Computed values

compound	space group	theory	result	expt.
InN	P63/mmc	r2SCAN	volume 12.9 Å³/atom	InN (P63mc): volume = 15.39 Å³/atom (diffraction)
Os6Ir	Pnma	r2SCAN	volume 14.0 Å³/atom	-
HoZrS2	R-3m	PBE	density 6.93 g/cm³; energy above competing phases 135 meV/atom; states at Fermi level 0.47 per eV per atom	-
Pt2HgK2Te4	C2/m	PBE	calculated least direct gap 0.67 eV	-
K2PdP2	Cmcm	PBE	density 3.01 g/cm³; energy above competing phases -107 meV/atom; cohesive energy 3.03 eV/atom	density = 3.142 g/cm³ (K2PdAs2 type, X-ray)
LiAsTeS	Cm	r2SCAN+D4	density 4.27 g/cm³; energy above competing phases 56 meV/atom	-
InKCs4Te4	I-4	r2SCAN+rVV10	formation energy -1.10 eV/atom	-
Rb3BAs2	C2/c	r2SCAN+rVV10	volume 33.9 Å³/atom	volume = 34.62 Å³/atom (diffraction)